Calculated properties

RbK2Cl3 (space group Immm), (010) face, t_film = 9.5 Å; DFT (LDA); theoretical E_gap 4.68 eV
PtSe2 (space group R-3m), isolated sheet, 1-layer slab; optB88-vdW; theoretical E_gap 1.37 eV [experiment: PtSe2 (P-3m1): band gap = 0.2 eV (film, 4 layers, 77 K, scanning tunnelling spectroscopy)]
Ni2B (space group Pnma), (001) face, t_film = 12.5 Å; DFT (LDA); theoretical E_gap 0.00 eV [experiment: bulk Ni2B (I4/mcm): band gap = 0 eV (metallic, no gap)]
BaSiTe3 (space group P-1); OFR2; theoretical E_gap 1.23 eV
Al5InP2As3Sb (space group Pmm2); WC; theoretical E_gap 0.81 eV
BeAg2SnTe4 (space group I-4); hybrid DFT (HSE06); theoretical E_gap 1.19 eV
Ti3Se (space group Pm-3n); hybrid DFT (HSE06); theoretical E_gap 0.00 eV
TaNiAl2, (110)-oriented slab, ~8 Å thick, indexed on the ordered crystal's axes, outermost Al replaced by Ge; TASK; theoretical E_gap 0.00 eV
Ta4Ir5Zn (space group P4/mmm), (110) surface, 8.1 Å film; hybrid DFT (HSE06); theoretical E_gap 0.00 eV
ZnSnBi2 (space group I-42d); hybrid DFT (HSE06); theoretical E_gap 0.00 eV
Ba2LaAg6, (10-10)-oriented slab, ~7 Å thick ({11-20} of the parent hexagonal lattice), outermost Ag replaced by Au; DFT (LDA); theoretical E_gap 0.00 eV
Ca2MgO3 (space group Immm); MS-PBEl; theoretical E_gap 4.71 eV
MgIn2 (space group P-62m); SG4; theoretical E_gap 0.00 eV
LaFeSn3 (space group I4mm), (100) face, t_film = 4.7 Å; hybrid DFT (HSE06); theoretical E_gap 0.00 eV
HfPtNiIn (space group F-43m); DFT (PBEsol); theoretical E_gap 0.00 eV
BaOsFeO6 (space group P312), (11-20) face, t_film = 10.2 Å; vdW-DF-C09 (remark: doubtful); theoretical E_gap 0.30 eV